| compound | space group | case | expt. | theory | remark | theoretical band gap [eV] |
|---|---|---|---|---|---|---|
| ordered LiTa$_{0.5}$Nb$_{0.5}$S$_3$ | R3 | - | - | TPSS | - | 0.90 |
| AlB$_3$As$_4$ | P$\bar{6}$m2 | - | - | HSE06 | - | 0.00 |
| MnCo | P4/mmm | -3% biaxial strain in the (110) plane, other dimensions held | - | WC | - | 0.00 |
| defect chalcopyrite HgGa2Se4 | I-4 | +1% biaxial strain in the (001) plane | unstrained HgGa2Se4 (I-4): band gap 1.95 eV | PBEsol | - | 0.94 |
| B2 nickel monoaluminide | - | +0.75% biaxial strain in the (001) plane | unstrained NiAl (CsCl structure, Pm-3m): band gap 0 eV (metallic, no gap) | PBE | - | 0.00 |
| Y6ScInN8 | R-3m | -3% biaxial strain in the (10-10) plane | - | PBEsol | - | 0.20 |
| RuWO$_4$ | P$\bar{4}$2$_1$m | +1% biaxial strain in the (001) plane | - | PBEsol | doubtful: the gap is so narrow that the bands may be crossed or inverted | 0.04 |
| 1T-hafnium diselenide | P$\bar{3}$m1 | +3% biaxial strain in the (0001) plane, other dimensions held | unstrained HfSe2 (P-3m1): band gap 1.1 eV | PBE+D3(BJ) | - | 0.43 |
| ordered GeS$_{0.5}$Te$_{0.5}$ | Cm | -2% biaxial strain in the (001) plane | - | GLLB-SC | - | 0.82 |
| B$_2$S$_3$ (boron sulfide) | R$\bar{3}$c | - | B2S3 (phase not stated): band gap 3.7 eV | HSE06@PBE | - | 2.17 |
| AlGa$_2$P$_3$ | P3m1 | on the lattice of Ga2AlAs3 | - | HSEsol | - | 1.65 |
| AlN | P-6m2 | - | AlN (wurtzite, P63mc): band gap 6.2 eV (298 K) | r²SCAN0 | - | 2.39 |